compound, symmetry, system, theory, remark, result, experimental value
Ru2PtNi2Al5, P4/mmm, -, PBEsol, -, energy of formation -0.7 eV per atom, -
ZnSiN2, R3m, -, PBE, doubtful, static permittivity 11, -
TaWTe4, P-6m2, "neutral tungsten vacancy defect, supercell of 24 atoms", rev-vdW-DF2, -, density of states within about 0.4 eV of the Fermi level 0.698 states/eV per atom, -
2H-ZnS, -, -, LDA, -, lattice constant a 3.729 Å; lattice constant c 6.129 Å; density 4.383 g/cm³; mean distance to the nearest neighbour 2.288 Å; shortest distance between two atoms 2.288 Å, "a = 3.811, c = 6.234 Å (wurtzite, from (10-10) surface unit mesh, LEED intensity analysis), density = 4.09 g/cm³ (wurtzite 2H, X-ray density)"
InGa3Al4P6As2, Cm, -, PET-OMAD-S (machine-learned potential), -, bulk modulus 75 GPa, -
Mg3ZnO4, R-3m, "(11-20) surface plane, 7.5 Å thick film", LDA, -, electron affinity 3.7 eV, -
antifluorite Na2O, -, "(111) surface plane, 19.2 Å thick film", HSE06@PBE, -, ionization potential 4.3 eV, -
tr6-CaSi2, -, "arsenic substitutional on silicon (site 2 of 2), 1 of 16 replaced", r²SCAN+D3(BJ), -, density of states within about 0.4 eV of the Fermi level 0.238 states/eV per atom, -
NbWC2, P4/mmm, -, LDA, -, calculated band gap 0.0 eV, -
bcc Ta, -, "(110) surface plane, 11.6 Å thick film", PBE, -, work function 4.8 eV, "work function = 4.8 eV (bcc, single crystal, (110) face, thermionic emission)"
KTlCl2, P-3m1, "(10-10) surface, 3.7 Å film", PET-OMAD-S (machine-learned potential), -, surface energy 0.2 J/m², -
Sn2SeSO8, -, ultrathin sheet, optB88-vdW, doubtful, electron affinity 4.5 eV, -
RbAuBr3, C2/m, "(010) surface plane, 7.5 Å thick film", HSE06@PBE, -, electron affinity 5.1 eV, -
CdSn5O6, Pmm2, "ultrathin sheet, 2L", rVV10, doubtful, ionization potential 4.0 eV, -
tetragonal YPO4, -, "fluorine substitutional on oxygen, 1 of 24 replaced", r2SCAN, -, calculated widest gap near the Fermi level 2.182 eV; calculated gap between filled and empty levels 2.182 eV, "undoped YPO4 (I41/amd): optical gap = 8.55 eV (powder, 7 K, exciton peak in VUV luminescence excitation spectrum)"
2H-WS2, -, "ultrathin sheet, 5L", LDA, -, electron affinity 4.3 eV, "WS2 (R3m): electron affinity = 3.62 eV (film, 1 layer, inverse photoemission with UPS)"